We ran optB88-vdW on KB2SbO6 (R-3, no. 148) and found that its atomic volume is 12.8 Å3/atom. As measured, KB2SbO6 (Cc) has a volume of 12.15 Å³/atom (293 K, diffraction).
We ran SCAN+rVV10 on TlYbS2 (P63/mmc) and found that its atomic volume is 24.6 Å3/atom.
When V6CoPd (Pm-3, no. 200) is calculated with PBEsol, the atomic volume is 12.8 Å3/atom.
We ran r2SCAN+D3(BJ) on Kr (P63/mmc, no. 194) (under uniaxial strain of +2% in the [1-100] direction) and found that its atomic volume is 46.8 Å3/atom.
When InB3N2As2 (Pmm2, no. 25) is calculated with rev-vdW-DF2, the atomic volume is 15.2 Å3/atom.
When IrGe (C2/m, no. 12) is calculated with PBEsol, the atomic volume is 15.9 Å3/atom. In experiments on IrGe (Pnma), the volume is 15.37 Å³/atom (diffraction).
When CoPt2Ni5 (Cmmm, no. 65) is calculated with EAM (force field), the atomic volume is 11.5 Å3/atom.
We ran HSE06 on BaGa2B2Se7 (R32, no. 155) and found that its atomic volume is 32.8 Å3/atom.
We ran PET-OMAD-S (machine-learned potential) on La2Cu2PbSn (P-6m2, no. 187) (-1.6% (0001) biaxial strain) and found that its atomic volume is 23.8 Å3/atom.
We ran LDA on HgInTeI (P3m1, no. 156) (-0.8% (0001) biaxial strain) and found that its atomic volume is 34.1 Å3/atom.
We ran LDA on Al3Se2S (P3m1, no. 156) and found that its atomic volume is 22.9 Å3/atom.
When NpCl3 (P63/m, no. 176) is calculated with HISS, the atomic volume is 25.8 Å3/atom. In the lab, it shows a volume of 25.36 Å³/atom (diffraction).
We ran PET-OMat-S+D3(BJ) (machine-learned potential) on Bi3InS2Te4 (R3m, no. 160) and found that its atomic volume is 29.6 Å3/atom.
We ran r2SCAN+D3(BJ) on HfSnSe2Te2 (P3m1, no. 156) and found that its atomic volume is 28.7 Å3/atom.
We ran r2SCAN+D3(BJ) on SbGaSeTe2 (R3m) (at 1 GPa) and found that its atomic volume is 27.2 Å3/atom.
When C6H4ClNO (P21, no. 4) is calculated with rVV10, the atomic volume is 11.4 Å3/atom.
We ran r2SCAN on ZnCN2 (P63/mmc, no. 194) and found that its atomic volume is 10.6 Å3/atom. Measurements on ZnCN2 (I-42d) find a volume of 13.16 Å³/atom (293 K, diffraction).
We ran OFR2 on BiNiO3 (R-3c, no. 167) and found that its atomic volume is 10.9 Å3/atom.
When Cs2KGaF6 (Fm-3m) is calculated with PET-OMat-S (machine-learned potential), the atomic volume is 19.2 Å3/atom.
When Al2InGa5As7Sb (Pm, no. 6) is calculated with PBEsol, the atomic volume is 24.3 Å3/atom.
We ran SevenNet-0 (machine-learned potential) on NbW2CoAl2 (Pmma) (remark: doubtful: it relaxed to a cell whose proportions differ from the given one's by over 8%) and found that its atomic volume is 15.0 Å3/atom.
We ran PET-MAD-S 1.6 (machine-learned potential) on BaSbAs2 (C2/m, no. 12) (under an applied pressure of 4 GPa) and found that its atomic volume is 27.6 Å3/atom.
We ran r2SCAN on YRh2GaGe (P4/nmm, no. 129) and found that its atomic volume is 17.5 Å3/atom.
We ran r2SCAN on Al7P2As3Bi2 (R3m, no. 160) (+1.6% (0001) biaxial strain) and found that its atomic volume is 25.1 Å3/atom.
We ran optPBE-vdW on TaTiWMo5 (I4mm, no. 107) and found that its atomic volume is 16.2 Å3/atom.
We ran r2SCAN on CsBe2I5 (C2, no. 5) and found that its atomic volume is 38.9 Å3/atom.
We ran WC on SnHgS2 (P-3m1, no. 164) and found that its atomic volume is 24.9 Å3/atom.
We ran rev-vdW-DF2 on Sc2Sb2S3Te3 (P2/m, no. 10) and found that its atomic volume is 27.0 Å3/atom.
We ran PBEsol on Mn2Co3Pt4Ni3 (P2/m, no. 10) (+1.5% (001) biaxial strain) and found that its atomic volume is 12.6 Å3/atom.
When TiAg (P4/mmm, no. 123) is calculated with PBEsol, the atomic volume is 16.3 Å3/atom. In the lab, it shows a volume of 17.17 Å³/atom (diffraction).
We ran HSE06 on WC (P63/mmc, no. 194) and found that its atomic volume is 10.4 Å3/atom. Experimentally, WC (P-6m2) has a volume of 10.32 Å³/atom (diffraction).
When Pb4CdS3Se2 (R3m, no. 160) is calculated with r2SCAN, the atomic volume is 26.4 Å3/atom.